Calculated properties

| Compound | Space group | Case | Theory | Result | experiment |
|---|---|---|---|---|---|
| Al$_5$Ga$_2$P$_7$ | R3m | - | GGA-PBEsol | formation energy -0.53 eV/atom | - |
| copper selenophosphate | P-43m | (001) biaxial strain, ε = -1% | SevenNet-l3i5 (machine-learned potential) | volume 20.9 Å³/atom | unstrained Cu3PSe4 (Pmn21): volume 20.45 Å³/atom (diffraction) |
| Pd5SnAs | P4/mmm | - | rVV10 | formation energy -0.39 eV/atom | - |
| Ag$_3$Cu | I4/mmm | - | PET-OMat-S (machine-learned potential) | elastic constant C44 35.85 GPa; Poisson's ratio (Hill average) 0.410 | - |